DFT results

Formula; Space group; System; measured; Theory; Result
Mg₂Zn₂STe₃; Pmm2; -; -; r2SCAN-L; calculated minimum direct band gap 1.567 eV
Al₃As₂Sb; P3m1; (0001) biaxial strain, ε = +1%; -; mTASK; calculated minimum direct band gap 2.307 eV
La₂HfZrO₇; Cm; external pressure of 5 GPa; -; HSE06; calculated minimum direct band gap 4.569 eV
NaSr2AcTe2Se2; P2/m; +1% uniaxial strain along [010]; -; HSE06; calculated minimum direct band gap 2.097 eV
Ca4Cd2SbAsBi2; Cm; on the lattice of Ca4Zn2SbAsBi2; -; GW (G0W0@r2SCAN); calculated minimum direct band gap 1.093 eV
BiSb₃P₄Se₄; P1; -; -; vdW-DF-cx; calculated minimum direct band gap 0.848 eV
Sc2GaN3; I4/mmm; -; -; WC+SOC; calculated minimum direct band gap 0.423 eV
Ga₃AlP₃Sb; R3m; in the Ga₃AlP₃As lattice; -; HISS+SOC; calculated minimum direct band gap 0.897 eV
Ag3AsO4; R3c; -; Ag3AsO4 (P-43n): band gap = 1.55 eV (powder, diffuse reflectance); RS-DDH; calculated minimum direct band gap 1.955 eV
Ga5P4Sb; I-4; -; -; PBEsol0; calculated minimum direct band gap 2.805 eV
alpha-mercuric sulfide; -; -; band gap = 2.1 eV (red form); HSE06+D3(BJ); calculated minimum direct band gap 2.321 eV
Cd₃Hg₂SeTe₄; R3m; -; -; TASK; calculated minimum direct band gap 0.576 eV
lithium chloride; P6₃/mmc; -; LiCl (rock salt, Fm-3m): band gap = 9.4 eV (mostly low-temperature values); HSEsol+SOC; calculated minimum direct band gap 6.877 eV
lanthanum yttrium oxide; P3̄m1; external pressure of 7.5 GPa; -; revM06; calculated minimum direct band gap 7.262 eV
Na₂MgHgF₆; R3; [11̄00] axis strained uniaxially by -1%; -; evGW0@r2SCAN; calculated minimum direct band gap 7.161 eV
Sc₂InAlN₄; R3̄m; (0001) biaxial strain, ε = -0.75%; -; DD-r2SCANH; calculated minimum direct band gap 3.331 eV
Cd₅HgSe₆; P31m; -; -; SOGGA11-X; calculated minimum direct band gap 2.933 eV
Ti₂Pt₂PbSi; R3m; -; -; GW (G0W0@r2SCAN); calculated minimum direct band gap 1.534 eV
KNa₃Te₂; P4̄m2; in the KNa₃Se₂ lattice; -; DSH; calculated minimum direct band gap 4.191 eV
tetraarsenic pentasulfide; P2₁; -; -; optB86b-vdW; calculated minimum direct band gap 1.765 eV
Mg₂AgInSe₄; I4̄2m; -; -; M06-SX; calculated minimum direct band gap 2.375 eV
Ag₂MgHgF₆; R3̄; -; -; HSE06; calculated minimum direct band gap 3.009 eV
Al4Se3STe2; C2; -; -; HSE06; calculated minimum direct band gap 1.853 eV
CdZnSeTe; R3m; -; -; HSE06; calculated minimum direct band gap 1.614 eV
Li4AgI5; R3m; -; -; HSE06; calculated minimum direct band gap 3.702 eV
MgBeSi2P4; I-4; -; -; LDA; calculated minimum direct band gap 1.114 eV
GeSi₃; Pmmn; (001) in-plane biaxial strain of +3%, no out-of-plane cell relaxation; -; HSE06; calculated minimum direct band gap 1.108 eV
Ca₂PF; Pmmn; -; -; r2SCAN+D3(BJ); calculated minimum direct band gap 1.421 eV
SrCaZnAs₂; Cmc2₁; (100) biaxial strain, ε = -0.8%; -; DD-r2SCANH; calculated minimum direct band gap 1.648 eV
yttrium sulfide fluoride; Pnma; (001) in-plane biaxial strain of -3%, no out-of-plane cell relaxation; -; HSE06; calculated minimum direct band gap 4.513 eV
Cu₂GaBS₄; I4̄; -; -; HISS; calculated minimum direct band gap 3.525 eV
MgCdSn₂As₄; I4̄; -; -; HISS; "calculated minimum direct band gap 1.197 eV; directionally averaged hole effective mass (harmonic mean) 0.181 m0"